PET-MAD-S 1.6 (machine-learned potential) run on Ga3PAsSb [Cm] finished: bulk modulus B0 = 62 GPa
PET-OMat-S (machine-learned potential) run on Hf3N4 [I-43d] finished: bulk modulus B0 = 145 GPa [measured: Hf3N4 (cubic (c-Hf3N4), I-43d): bulk modulus = 227 GPa]
DFT (PBE) run on SrCaCd2 [Fm-3m] finished: bulk modulus B0 = 28 GPa
Stillinger-Weber (force field) run on zinc-blende CdS [F-43m] finished: bulk modulus B0 = 61 GPa [measured: CdS (greenockite, P63mc): bulk modulus = 62.7 GPa (single crystal, 298 K, adiabatic)]
PET-OMat-S (machine-learned potential) run on Hf2TaNbC4 [C2/m] finished: bulk modulus B0 = 263 GPa
DFT (PBE) run on SiCO4 [C2221] finished: bulk modulus B0 = 54 GPa
Stillinger-Weber (force field) run on Cd4SSeTe2 [Pmm2] finished: bulk modulus B0 = 48 GPa
MACE-MPA-0+D3(BJ) (machine-learned potential) run on Hf2TiZrS8 [P2/m] finished: bulk modulus B0 = 45 GPa
PET-MAD-S 1.6 (machine-learned potential) run on α-Sn [Fd-3m] finished: bulk modulus B0 = 38 GPa [measured: bulk modulus = 43 GPa (diamond cubic (alpha))]
MACE-MPA-0 (machine-learned potential) run on MgZn5O6 [P31m] finished: bulk modulus B0 = 129 GPa
SevenNet-0+D3(BJ) (machine-learned potential) run on InGaSeTe [P3m1] finished: bulk modulus B0 = 25 GPa
PET-OMat-S (machine-learned potential) run on TaAs [I41md] finished: bulk modulus B0 = 175 GPa
MACE-MPA-0 (machine-learned potential) run on Ga2TaNbO8 [I-42d] finished: bulk modulus B0 = 170 GPa
r2SCAN+rVV10 run on Mg2CdZn3S3Se3 [P31m] finished: bulk modulus B0 = 62 GPa
PET-OMAD-S+D3(BJ) (machine-learned potential) run on BiSbSeTe2 [C2/m] finished: bulk modulus B0 = 45 GPa
PET-OMAD-S+D3(BJ) (machine-learned potential) run on Ba6N2AsP [Fm-3m] finished: bulk modulus B0 = 49 GPa
RPBE run on CsRbZn2Br6 [P-6m2] finished: bulk modulus B0 = 15 GPa
PET-OMat-S (machine-learned potential) run on Ca6As3Br2Cl [P31m] finished: bulk modulus B0 = 32 GPa
SevenNet-l3i5 (machine-learned potential) run on Nb3CN2 [P-6m2] finished: bulk modulus B0 = 309 GPa
DFT (PBEsol) run on SnGeSi6O16 [C2] finished: bulk modulus B0 = 13 GPa
PET-OMat-S (machine-learned potential) run on Ta3NbC4 [Pm-3m] finished: bulk modulus B0 = 311 GPa
DFT (PBEsol) run on HgCdTe2 [P-4m2] finished: bulk modulus B0 = 42 GPa
DFT (PBE) run on MgZnSi2O6 [R3] finished: bulk modulus B0 = 181 GPa
PET-MAD-S 1.6 (machine-learned potential) run on Cs3Bi2AsF18 [P-3] finished: bulk modulus B0 = 14 GPa
DFT (PBE) run on TiMoCS [P-6m2] finished: bulk modulus B0 = 190 GPa
PET-MAD-S 1.6+D3(BJ) (machine-learned potential) run on SnZnSe2 [R3m] finished: bulk modulus B0 = 30 GPa
MACE-MPA-0+D3(BJ) (machine-learned potential) run on Cu3In2AlO6 [C2/m] finished: bulk modulus B0 = 136 GPa
PET-MAD-S 1.6 (machine-learned potential) run on Na4MgTe2Br2 [I4/mmm] finished: bulk modulus B0 = 27 GPa
PET-MAD-S 1.6 (machine-learned potential) run on W3GeSi5 [Imm2] finished: bulk modulus B0 = 197 GPa
PET-OMAD-S (machine-learned potential) run on ZrNbCN [P3m1] finished: bulk modulus B0 = 251 GPa
PET-OMat-S (machine-learned potential) run on Li18Si5Ge3 [P3m1] finished: bulk modulus B0 = 37 GPa
PET-OMat-S (machine-learned potential) run on LiFe2ZnAs2 [Pmma] finished: bulk modulus B0 = 95 GPa